DFT results

With DFT (PBE), we obtain for half-Heusler AuMnSb (with the lattice vectors of MnPtSb) a density of states within about 0.2 eV of the Fermi level of 0.483 states/eV per atom, a mean Fermi velocity of 4.648 10⁵ m/s, a spin polarisation near the Fermi level of -42.98 %, a largest spin moment on one atom of 4.039 μB, a Drude plasma energy (mean over directions) of 4.437 eV and a resistivity times mean free path, ρλ (mean over directions) of 16.79 10⁻¹⁶ Ω m². In the lab, unstrained AuMnSb (F-43m) shows an ordered moment of 4.2 μB (for Mn). With PET-OMat-S (machine-learned potential), we obtain for ordered Sc0.6In0.4N (space group #139) an elastic constant C44 of 127.6 GPa, a Poisson's ratio (Hill average) of 0.236, a longitudinal speed of sound in a polycrystal of 7.501 km/s, a transverse speed of sound in a polycrystal of 4.411 km/s and an elastic Debye temperature of 633.1 K. With DFT-LDA, we obtain for Si5Sn (space group #12) a lattice constant a of 13.11 Å, a lattice constant b of 3.947 Å, a lattice constant c of 11.19 Å, a density of 3.288 g/cm³, a mean distance to the nearest neighbour of 2.370 Å and a β of the conventional cell of 115.3 °. Calculations on alpha-Sr3P2O8 (space group R-3m) with mBJ yield a calculated smallest direct gap of 7.631 eV. Calculations on MgSnO2I2 (space group Pmm2) (on the lattice of MgGeO2I2) with PBE+D3(BJ) yield a mean distance to the nearest neighbour of 2.305 Å and a mean distance from the Sn site to its 4 nearest neighbours of 2.088 Å. Calculations on As3In7P4 (space group #8) (under biaxial strain of -1.2% in the (001) plane) with PET-MAD-S 1.6 (machine-learned potential) yield an energy relative to the unstrained cell of 2.946 meV/atom and a mean in-plane stress, positive in tension of -1.452 GPa. With PET-MAD-S 1.6 (machine-learned potential), we obtain for ordered Cd1.5Zn1.5CS (space group #35) a shear modulus (Hill average) of 22.39 GPa and a Young's modulus (Hill average) of 61.02 GPa. With GLLB-SC, we obtain for Ba2O6SnTi (space group #38) (remark: doubtful) a hole mass (harmonic mean over directions) of 1.423 m_e.